1. B3N2P [I-4m2]: AM05 (remark: doubtful) hole eff. mass (directional harmonic avg.) 0.268 m_0
2. AgGaTe2 [I-42d]: PBE+D3 hole eff. mass (directional harmonic avg.) 0.093 m_0
3. zinc-blende HfC [F-43m]: vdW-DF-cx (remark: doubtful: the gap is so narrow that the bands may be inverted) hole eff. mass (directional harmonic avg.) 0.807 m_0
4. ordered In0.5Al0.5P [P-4m2]: LDA hole eff. mass (directional harmonic avg.) 0.236 m_0
5. wurtzite cadmium selenide, pressure: 4 GPa: GGA-PBE hole eff. mass (directional harmonic avg.) 0.192 m_0 [observed: CdSe (P63mc) at ambient pressure: hole mass = 0.6 m_e (density-of-states)]
6. BeZnS2 [P3m1], +3% strain along [0001], no Poisson relaxation: WC hole eff. mass (directional harmonic avg.) 0.524 m_0, strain energy per atom 8.058 meV atom⁻¹, uniaxial stress (tension positive) 5.367 GPa
7. InAlN2 [Pmc21], on the lattice of GaAlN2: GGA-PBE hole eff. mass (directional harmonic avg.) 0.789 m_0
8. ZnTe [F-43m], at 2 GPa: LAK hole eff. mass (directional harmonic avg.) 0.239 m_0 [observed: ZnTe (F-43m) at ambient pressure: hole mass = 0.6 m_e (300 K)]
9. CaZnSe2 [P3m1]: GGA-PBE hole eff. mass (directional harmonic avg.) 0.665 m_0
10. BN [F-43m]: GFN1-xTB (tight binding) hole eff. mass (directional harmonic avg.) 0.743 m_0
11. wurtzite zinc oxide, under biaxial strain of -1% in the (0001) plane: AM05 hole eff. mass (directional harmonic avg.) 0.441 m_0, strain energy per atom 1.907 meV atom⁻¹, mean in-plane normal stress in the tension-positive convention -2.228 GPa [observed: unstrained ZnO (P63mc): hole mass = 0.59 m_e (overall value)]
12. KTaO3 [Pm-3m], -2.4% biaxial strain in the (001) plane: r²SCAN (remark: doubtful) hole eff. mass (directional harmonic avg.) 1.430 m_0
13. ordered Sc0.75Al0.25N [I4/mmm]: optB88-vdW hole eff. mass (directional harmonic avg.) 0.333 m_0
14. calcium fluoride (CaF2) [Fm-3m]: GGA-PBE hole eff. mass (directional harmonic avg.) 2.012 m_0
15. alpha-rhombohedral boron, under biaxial strain of -2% in the (0001) plane: optB86b-vdW hole eff. mass (directional harmonic avg.) 0.267 m_0, strain energy per atom 10.85 meV atom⁻¹, mean in-plane normal stress in the tension-positive convention -12.32 GPa [observed: unstrained B (β-rhombohedral, R-3m): hole mass = 1.8 m_e]
16. YScGaN3 [P3m1]: LAK hole eff. mass (directional harmonic avg.) 0.694 m_0
17. zinc-blende CdTe [F-43m], at 2 GPa: LDA hole eff. mass (directional harmonic avg.) 0.141 m_0 [observed: CdTe (F-43m) at ambient pressure: hole mass = 0.72 mₑ (of the heavy hole)]
18. sphalerite zinc selenide: PW91 hole eff. mass (directional harmonic avg.) 0.218 m_0 [observed: hole mass = 0.6 m_e (zincblende)]
19. Al3P2Sb [I-4m2]: TASK (remark: doubtful) hole eff. mass (directional harmonic avg.) 0.323 m_0
20. wurtzite aluminum nitride, under biaxial strain of +1% in the (0001) plane: LDA hole eff. mass (directional harmonic avg.) 0.672 m_0, strain energy per atom 2.866 meV atom⁻¹, mean in-plane normal stress in the tension-positive convention 4.527 GPa
21. ScInN2 [R-3m]: PW91 hole eff. mass (directional harmonic avg.) 0.415 m_0
22. NaLi3I4 [Pm-3m]: rSCAN (remark: doubtful) hole eff. mass (directional harmonic avg.) 0.747 m_0
23. cubic gallium arsenide, under biaxial strain of -3% in the (111) plane: r²SCAN+rVV10 hole eff. mass (directional harmonic avg.) 0.143 m_0, strain energy per atom 23.97 meV atom⁻¹, mean in-plane normal stress in the tension-positive convention -6.012 GPa [observed: unstrained GaAs (F-43m): hole mass = 0.5 m_e (averaged)]
24. anatase TiO2 [I41/amd]: r²SCAN hole eff. mass (directional harmonic avg.) 1.458 m_0 [observed: hole mass = 0.8 m_e (anatase)]